Computed values

Within r²SCAN+rVV10, KBaTa2O6 (Fm-3m) is found to have a theoretical electronic band gap of 0.0 eV. Within HSE06, GaMg2CuS4 (I-42m) is found to have a theoretical min. direct gap of 2.97 eV. NiHf3Si3(20-1) surface (C2/m) (non-spin-polarized) was studied in r²SCAN, where its E_surf equals 2.2 J m-2. Sc3Hf5N8 (R-3m) was studied in r²SCAN, where its formation enthalpy equals -2.1 eV atom⁻¹. Within r²SCAN, CrInCaS4 (Imma) is found to have a theoretical electronic band gap of 1.9 eV. Sn8Ba15LiTe24 (P1) was studied in HSEsol, where its formation enthalpy equals -1.3 eV atom⁻¹. FeMnP2 (Pmc2_1) was studied in r²SCAN, where its bulk modulus equals 148 GPa. Within r²SCAN, α-Si3N4 (P31c) is found to have a hole polaron level above the VBM of 0.86 eV and a self-trapped hole (STH) binding energy of 0.291 eV. Within r²SCAN+rVV10, KSbO3 (R-3) is found to have a magnetic moment per atom of 0.0 μB per atom. The (10-11) surface of CdGa4Bi4S (R3m) was studied in r²SCAN, where its E_surf equals 0.5 J m-2. Within r²SCAN, from the Fermi surface, SnRh5Ti2 (Pbam) is found to have a mean free-carrier plasma frequency ω_pl of 2.76 eV. SrZn2O3 (Immm) was studied in r²SCAN, where its electronic dielectric permittivity ε_el (r2SCAN meta-GGA) equals 4.14. Within r²SCAN, TcGa20Sc11O48 (F222) (non-spin-polarized) is found to have a density of 5.38 g/cm3 and a cohesive energy of 5.65 eV atom⁻¹. Within a fit to the RPA's screening (on r²SCAN's bands), Al2InP3 (Cc) is found to have an inverse screening length μ of 1.21 Å⁻¹. AgIn11P12F72 (P-3m1) was studied in HSE06, where its theoretical electronic band gap equals 5.1 eV. CaBi2O7B2 (Pnma) was studied in HSE06, where its theoretical min. direct gap equals 4.52 eV, its theoretical band-gap energy (incl. SOC) equals 4.02 eV, its density equals 6.19 g/cm3 and its E_hull (compound itself excluded from the hull) equals -5 meV/atom. Within r²SCAN, neutral Vac_C in Mo2Sm2C3 (C2/m) (remark: 4f moments left out) is found to have a change in total supercell magnetisation on introducing a vacancy of 0.00 μ_B. ZnIr3 (P6_3/mmc) was studied in r²SCAN, where its density equals 18.91 g/cm3, its E_hull (compound itself excluded from the hull) equals 190 meV/atom, its cohesive energy equals 5.62 eV atom⁻¹ and its N(E_F) equals 1.37 per eV per atom. Pb18TiSnO22 (I4) (no spin) was studied in HSE06+D3, where its theoretical electronic band gap equals 2.4 eV. Al4NiSc2Ge2 (I4/mmm) was studied in r²SCAN+rVV10, where its elongation of the Wulff polyhedron equals 1, its equilibrium morphology flatness equals 1.05, its Wulff-averaged surface energy equals 1.354 J m-2, its formation energy of a 5-nanometer particle equals -0.448 eV atom⁻¹ and its Wadell sphericity of the Wulff polyhedron equals 0.94. Within r²SCAN, SnPb3Zr5(0001) surface (P6_3/mcm) is found to have a WF of 3.7 eV. NiRh3 (P63/mmc) was studied in OFR2, where its largest local moment equals 0.97 μ_B, its saturation magnetisation μ_0M_s equals 0.59 T, its spin polarization ratio at the Fermi energy (absolute value) equals 29 % and its ferromagnetic stabilization energy relative to the lowest competing magnetic order equals 33 meV per magnetic atom. Within r²SCAN, Bi3SnPd12 (P4/mmm) is found to have a density of 12.38 g/cm3, an E_hull (compound itself excluded from the hull) of 21 meV/atom, a cohesive energy of 3.98 eV atom⁻¹ and a N(E_F) of 0.69 per eV per atom. Within r²SCAN, Cr5V4 (I4/mmm) is found to have a bulk modulus of 125 GPa. Ta2V3Si3 (I4cm) was studied in r²SCAN, where its density equals 8.81 g/cm3, its E_hull (compound itself excluded from the hull) equals 20 meV/atom, its cohesive energy equals 6.13 eV atom⁻¹ and its N(E_F) equals 0.45 per eV per atom. Pd5B (C2/m) was studied in r²SCAN, where its shear modulus equals 42 GPa and its E-modulus equals 116 GPa. Within r²SCAN, Co2Lu3Si3 (Cmcm) is found to have a formation enthalpy of -0.8 eV atom⁻¹. Within r²SCAN, B2 IrSc (Pm-3m) is found to have a shear modulus of 79 GPa and an E-modulus of 206 GPa. Within HSE06+D3, WSe2 (P6_3/mmc) is found to have a theoretical min. direct gap of 2.12 eV, a theoretical band-gap energy (incl. SOC) of 1.13 eV, a density of 10.00 g/cm3 and an E_hull (compound itself excluded from the hull) of -637 meV/atom. Experimentally, it has a smallest direct gap of 1.62 eV (300 K, piezoreflectance), a band gap of 1.2 eV (n-type) and a density of 9 g/cm³ (hexagonal). Hf3Y5N8 (R-3m) was studied in PBEsol, where its shear modulus equals 156 GPa and its E-modulus equals 376 GPa. AlFe3Sc2(10-11) surface (P6_3/mmc) was studied in r²SCAN, where its WF equals 3.3 eV. Within r²SCAN+U, V25O32 (P1) is found to have a bulk modulus of 178 GPa.